DFT results

HSE12s run on tetragonal Al2Ru3Mo (No. 123), in the unit cell of MoRu3Si2 finished: calculated band gap E_g = 0.00 eV
rev-vdW-DF2 run on trigonal SnHfSe2Te2 (No. 164), uniaxial [0001] strain of -3.6%, laterally clamped (remark: without LO-TO splitting) finished: maximum zone-center phonon frequency (no LO-TO splitting) = 232 1/cm
DFT (PBEsol) run on tetragonal TiGeO4 (No. 119), ε_biax = -1.2% in the (110) plane finished: lowest zone-centre optic mode frequency (negative when imaginary) = 183.1 1/cm, ⟨ε_∞⟩ = 5.323, zero-frequency electronic refractive index (directional average) = 2.307
DFT (r2SCAN) run on tetragonal Al2Ru (No. 139), uniaxial [110] strain of -2.25%, laterally clamped finished: energy difference ΔE with respect to the unstrained lattice = 8.223 meV/atom, uniaxial normal stress (compression negative) = -8.863 GPa
DFT (r2SCAN) run on rhombohedral Ga4Ba3O9 (No. 166) (remark: doubtful) finished: hole effective mass (harmonic mean over directions) = 1.521 m_0
r2SCAN+rVV10 run on tetragonal Cu2PtFe (No. 99), in the unit cell of FeNiCu2 finished: DOS within ~0.2 eV of E_F = 0.504 states/eV per atom, average Fermi velocity = 5.542 10⁵ m/s, spin polarization ratio near the Fermi energy = -35.94 %, highest spin magnetic moment among all atomic sites = 2.900 μ_B
DFT (PBEsol) run on trigonal TiSi2C3 (No. 156) (remark: without LO-TO splitting) finished: maximum zone-center phonon frequency (no LO-TO splitting) = 819 1/cm
hybrid DFT (HSE06) run on monoclinic BiAuO2 (No. 11) finished: formation energy = -0.67 eV/atom
hybrid DFT (HSE06) run on hexagonal AuCaAs (No. 187), ε_[1-100] = +3%, uniaxial finished: DOS within ~0.2 eV of E_F = 0.181 states/eV per atom, average Fermi velocity = 4.533 10⁵ m/s, energy difference ΔE with respect to the unstrained lattice = 5.971 meV/atom, uniaxial normal stress (compression negative) = 2.560 GPa
DFT (r2SCAN) run on Pd6CuAg2Zn3 (P-1) finished: DOS within ~0.4 eV of E_F = 0.406 states/eV per atom, highest Γ-point phonon frequency of the simulation cell = 230.2 1/cm, mixing enthalpy with respect to C2/m Pd2CuZn and C2/m Pd2AgZn = 6.883 meV/atom
DFT (r2SCAN) run on B4PAs2Sb (Pmm2) finished: hole effective mass (harmonic mean over directions) = 0.246 m_0, Hill shear modulus = 128.6 GPa, polycrystalline Young's modulus (Hill) = 293.3 GPa, ν_H = 0.141, empirical Vickers hardness estimate = 19.41 GPa
DFT (r2SCAN) run on triclinic ordered NaAlSe1.5S0.5 (No. 1) finished: calculated band gap E_g = 3.48 eV
hybrid DFT (HSE06) run on BeSiAs2 (Pna21) finished: calculated smallest direct gap = 1.764 eV
vdW-DF-cx run on rhombohedral Li2RbSbBr6 (No. 148), ε_biax = +0.8% in the (0001) plane (remark: without LO-TO splitting) finished: maximum zone-center phonon frequency (no LO-TO splitting) = 307 1/cm
PET-MAD-S 1.6 (machine-learned potential) run on monoclinic Cd4Zn2Te5Se (No. 8) finished: volume per atom = 31.8 Å^3/atom
PET-OMAD-S (machine-learned potential) run on orthorhombic PtLa2Si3 (No. 44) finished: Hill shear modulus = 56.34 GPa, polycrystalline Young's modulus (Hill) = 142.8 GPa, ν_H = 0.267, polycrystalline longitudinal sound velocity = 4.917 km/s, polycrystalline transverse sound velocity = 2.772 km/s, elastic Debye temperature θ_D = 332.6 K; vs measured: LaPt0.5Si1.5 (alloy, hexagonal AlB2-type, P6/mmm): Debye temperature = 353 K (calorimetric, specific heat)